First-principles data

ordered Ge1.5Si1.5N4 (P-6, hexagonal), Sb_Ge, 1 out of 6 / PBEsol / substitution energy: 4.04 eV
Hf2MoWO10 (Cm, monoclinic) / LAK (remark: doubtful: it includes the strain energy of another functional's geometry) / ΔHf: -2.87 eV/atom
InP3O9 (Cc, monoclinic) / HSE06@PBE / computed bandgap energy: 6.27 eV; vs experimental value: InP3O9 (phase not stated): band gap = 5.6 eV
HfTa2O6(10-10) surface (P-3m1, trigonal), 9.4 Å thin film / RPBE (remark: doubtful: it includes the strain energy of another functional's geometry) / surface energy: 0.47 J m-2
ordered MgS0.5Se0.5(11-20) surface (R-3m, rhombohedral), 9.4 Å thin film / PBEsol / surface energy: 0.92 J m-2
LiGaC (F-43m, cubic) / LDA / computed bandgap energy: 1.02 eV
SnGe (Pmma) / rVV10 / V/N: 30.7 Å3/atom
ordered Zn0.25Cd0.75Se (I-42m, tetragonal), 2D sheet, N = 2 layers / LDA / electron affinity (EA): 4.68 eV
ZrTa2C3 (P-3m1), (10-10) surface, 8.3 Å film / PBEsol / average nearest-neighbor distance ⟨dNN⟩: 2.086 Å / film thickness (nucleus to nucleus): 7.033 Å / shortest interatomic contact: 1.992 Å
MgHf2N3I(110) surface (P4/mmm, tetragonal), 6.7 Å thin film / PBE / electron affinity (EA): 4.32 eV
ordered Al0.25Ga0.75P (P-43m, cubic), Si_Ga, 1 out of 12 / r2SCAN / substitution energy: 1.73 eV
Bi2Se3, Sb_Se (3-fold site) in a sheet, doped with 8.33% antimony / PBE+D4 (remark: doubtful) / total spin moment ms of the cell: 0.152 μB / largest single-site spin moment (m_max): 0.021 μB
PbGe5 (C2/m) / PET-OMat-S (machine-learned potential) (remark: without LO-TO splitting) / ω_max(Γ): 263 cm⁻¹
ordered Ta0.5Nb0.5P(010) surface (Cm, monoclinic), 8.3 Å thin film / PBEsol / surface energy: 3.04 J m-2
H4NBr (P-43m), (110) surface, 14.0 Å film / PBE+D3 / ionization potential: 5.49 eV
AuCd, slab cut parallel to the (11-20) plane, approx. thickness 8 Å, Tl instead of the outermost Cd / PBE+D4 / computed bandgap energy: 0.00 eV
Ba2SnO4, slab cut parallel to the (001) plane, approx. thickness 13 Å, Pb instead of the outermost Ba / LDA (remark: doubtful) / geometric thickness (center to center of the outermost atoms): 10.53 Å
HfZrO4 (I-4m2), (100) surface, 6.0 Å film / HSE06@PBE / computed bandgap energy: 5.57 eV
BiSbSe2Te (R3m, rhombohedral), 2D sheet, 1 ML / PBE+D3(BJ) / ΔHf: -0.17 eV/atom
ilmenite-type MgGeO3 (R-3, rhombohedral) / PW91 / computed largest Eg near the Fermi energy: 3.877 eV / computed gap between the highest occupied and lowest unoccupied levels: 3.877 eV; vs experimental value: MgGeO3 (Pbca): optical gap = 5.68 eV (polycrystal, 295 K, diffuse reflectance)
WC-type TaC(11-20) surface, 9.1 Å thin film / LDA / computed bandgap energy: 0.00 eV
ordered Zr0.5Ti0.5Se2 (P2/m, monoclinic), 2D sheet, N = 4 layers / r2SCAN (remark: doubtful) / mean density of states in a window of roughly ±0.2 eV centred on EF: 0.115 states/eV per atom
NaCl-type LuBi(001) surface, 18.4 Å thin film / r2SCAN / mean density of states in a window of roughly ±0.2 eV centred on EF: 0.082 states/eV per atom
HfSSe, 2D sheet / r2SCAN / ionization potential: 6.15 eV
SnCdTe2(11-20) surface (R-3m, rhombohedral), 6.5 Å thin film / PBEsol / surface energy: 0.44 J m-2
CuPt-ordered InAs0.5Sb0.5(11-20) surface (R3m, rhombohedral), 6.7 Å thin film / PBEsol / surface energy: 0.49 J m-2
PtNiAl2 (Pmn21, orthorhombic) / PBE / mean density of states in a window of roughly ±0.2 eV centred on EF: 0.354 states/eV per atom
AlGa3N2P2 (P3m1, trigonal), V_P⁰ (next to 3 Al and 1 Ga), 32-atom simulation cell, +2.4% equibiaxial strain parallel to (0001) / PBEsol / avg. 1NN radial relaxation around the defect (+ outward, − inward): -0.059 Å / max. displacement of host atoms: 0.219 Å
GeSc2Se2Te2(010) surface (Imm2, orthorhombic), 8.7 Å thin film / PBE / surface energy: 0.24 J m-2
MgCdSSe (P3m1, trigonal) / r2SCAN / a: 4.192 Å / length of lattice vector c: 6.771 Å / crystal density: 3.993 g cm⁻³ / average nearest-neighbor distance ⟨dNN⟩: 2.502 Å / shortest interatomic contact: 2.445 Å
zinc-blende InP (F-43m), (110) surface, 4.2 Å film / PBEsol / electron affinity (EA): 3.68 eV; vs experimental value: electron affinity = 4.38 eV (single crystal, (110) face, photoelectric threshold minus gap)
Co2PdPt3Ni2 (Amm2, orthorhombic) / PBEsol / average nearest-neighbor distance around Pd (CN = 12): 2.636 Å